Computed values

Q: What does SevenNet-0 (machine-learned potential) give for monoclinic In$_2$Ga$_2$P$_3$Sb [Pm, no. 6]?
A: The incompressibility is 51 GPa.

Q: What does PET-OMAD-S+D3(BJ) (machine-learned potential) give for Cd2ZnSe3 [Imm2]?
A: The incompressibility is 59 GPa.

Q: What does EAM (force field) give for Fe5Ni3Pt2 [R-3m]?
A: The incompressibility is 191 GPa.

Q: What does MACE-MPA-0 (machine-learned potential) give for hexagonal Pd$_2$Cu$_2$InGa [P$\bar{6}$m2, no. 187]?
A: The incompressibility is 126 GPa.

Task: estimate the GFN1-xTB (tight binding) result for rhombohedral boron phosphide [R$\bar{3}$m, no. 166].
Answer: incompressibility 163 GPa
Measurements on BP (F-43m) find a bulk modulus of 173 GPa.

Task: estimate the PBE result for trigonal PbSi$_2$C$_3$ [P3m1, no. 156].
Answer: incompressibility 155 GPa

Q: What does SevenNet-l3i5+D3(BJ) (machine-learned potential) give for monoclinic AlScTa$_2$O$_8$ [P2, no. 3]?
A: The incompressibility is 196 GPa.

Q: What does PET-OMat-S (machine-learned potential) give for CaFeCoP2 [I-4m2]?
A: The incompressibility is 69 GPa.

Task: estimate the r2SCAN result for rhombohedral Ga$_3$ScO$_6$ [R3, no. 146] (with the lattice vectors of Ga$_3$AlO$_6$).
Answer: incompressibility 304 GPa

Q: What does MACE-MPA-0 (machine-learned potential) give for rock-salt gallium arsenide [Fm$\bar{3}$m, no. 225] (with the lattice vectors of AlAs)?
A: The incompressibility is 97 GPa.
Experiment gives unstrained GaAs (F-43m) a bulk modulus of 74.8 GPa.

Task: estimate the PBEsol result for WZ indium phosphide.
Answer: incompressibility 67 GPa
In experiments on InP (F-43m), the bulk modulus is 72.9 GPa.

Task: estimate the EAM (force field) result for FePtCo [P3m1].
Answer: incompressibility 177 GPa

Task: estimate the RPBE result for fcc cobalt.
Answer: incompressibility 189 GPa
Measurements on Co (Fm-3m) find a bulk modulus of 187 GPa (fcc).

Q: What does PET-OMat-S (machine-learned potential) give for cubic Mn$_2$Re$_2$O$_7$ [Fd$\bar{3}$m, no. 227]?
A: The incompressibility is 165 GPa.

Q: What does PET-MAD-S 1.6 (machine-learned potential) give for TaMo3N4 [P2/m]?
A: The incompressibility is 283 GPa.

Task: estimate the MACE-MPA-0 (machine-learned potential) result for tetragonal Na$_3$Ag$_3$O$_2$I$_2$ [P$\bar{4}$m2, no. 115].
Answer: incompressibility 42 GPa

Task: estimate the SevenNet-0 (machine-learned potential) result for Y4Bi2NbSbS14 [C2/m].
Answer: incompressibility 64 GPa

Task: estimate the WC result for HfGeO4 [I-4m2].
Answer: incompressibility 176 GPa
Measurements on HfGeO4 (I41/a) find a bulk modulus of 242 GPa (high-pressure angle-dispersive powder X-ray diffraction).

Q: What does MACE-MPA-0 (machine-learned potential) give for tetragonal Cu$_3$MnSb$_2$ [P4mm, no. 99]?
A: The incompressibility is 70 GPa.

Q: What does PBE give for CdS [P63mc] (on the lattice of HgS)?
A: The incompressibility is 45 GPa.
Experimentally, unstrained CdS (P63mc) has a bulk modulus of 62 GPa.

Task: estimate the PET-MAD-S 1.6 (machine-learned potential) result for KSr₂AsBr₂ [P6̄m2, hexagonal].
Answer: incompressibility 26 GPa

Task: estimate the SevenNet-l3i5 (machine-learned potential) result for rhombohedral Hf$_2$Zr$_3$O$_{10}$ [R$\bar{3}$m, no. 166].
Answer: incompressibility 238 GPa

Task: estimate the EAM (force field) result for monoclinic Mo$_5$Ag [P2/m, no. 10].
Answer: incompressibility 206 GPa

Task: estimate the CHGNet 0.3.0 (machine-learned potential) result for trigonal Al$_2$BAs$_3$ [P3m1, no. 156] (with the lattice vectors of Ga$_2$BAs$_3$).
Answer: incompressibility 68 GPa